At the DFT (r2SCAN) level, yavapaiite-type GeO8P2Sr [C2/m, monoclinic] (+1% strain along [010], no Poisson relaxation) shows a static εr of 11.4. According to DFT (r2SCAN), Bi2FO4Tl [C2/m, monoclinic] has a static εr of 39.4. At the DFT-PBEsol level, GaKO2 [P6_3/mmc, hexagonal] shows a static εr of 11.7. At the DFT (r2SCAN) level, Be2Zn3CdS4Te2 [P1] shows a static εr of 9.7. According to DFT-PBEsol, orthorhombic LaO4Ta ((010) plane strained biaxially by -3.6%) has a static εr of 48.8. As measured, unstrained LaO4Ta (monoclinic P21/c) has a static permittivity of 21.2 (ceramic, 300 K, infrared reflectivity fit). According to DFT-PBEsol, Al2GaP2Sb [I-4m2, tetragonal] (remark: doubtful) has a static εr of 12.9. According to DFT (r2SCAN), BeZn3S2Te2 [Amm2] has a static εr of 9.7. At the DFT (r2SCAN) level, Cd2BiSbO6 [R-3] shows a static εr of 44.4. According to DFT (r2SCAN), BaCa3S4 [Cmmm, orthorhombic] (strained +3% in shear between [001] and [100]) has a static εr of 13.2. According to DFT-PBEsol, F6SbSc [R-3, rhombohedral] has a static εr of 14.8. At the DFT (r2SCAN) level, GaIn2N4Sc [C2/m, monoclinic] shows a static εr of 65.5. At the DFT-PBEsol level, Mg2Zn2SSe3 [P3m1] shows a static εr of 8.8. According to DFT-PBEsol, BeMg3SeTe3 [P3m1, trigonal] has a static εr of 8.3. At the DFT (r2SCAN) level, orthorhombic AgCNS [Pnnm, orthorhombic] ((001) plane strained biaxially by -2%) shows a static εr of 7.6. According to DFT-PBEsol, O12Pb3Sr4Zr [P-1, triclinic] ((010) plane strained biaxially by +0.8%) has a static εr of 28.0. At the r2SCAN+D3(BJ)-ATM level, Ge2O8SiSn [P-4, tetragonal] shows a static εr of 5.4. According to r2SCAN+D3(BJ)-ATM, Ba3CaSe4 [P4/mmm, tetragonal] has a static εr of 20.0. At the DFT-PBEsol level, BiNa3Se4 [I-42m, tetragonal] (remark: doubtful) shows a static εr of 8.6. At the DFT-PBEsol level, ClCsF2 [C2/m, monoclinic] shows a static εr of 6.0. According to DFT-PBEsol, chalcopyrite GeMgP2 (+2.4% strain along [001], no Poisson relaxation) has a static εr of 12.3. At the DFT-PBEsol level, Hf3O8Sn [I-42m, tetragonal] shows a static εr of 78.1. Experimentally, Hf3O8Sn (alloy, Pbcn) has a static permittivity of 13 (dielectric measurement). At the DFT-PBEsol level, LuTeH [P-6m2] shows a static εr of 16.8. According to DFT-PBEsol, GaNa3O8P2 [C2/m, monoclinic] (using the Na3InP2O8 cell parameters) has a static εr of 14.2. At the DFT (r2SCAN) level, SrSiP2 [I-42d] shows a static εr of 15.5.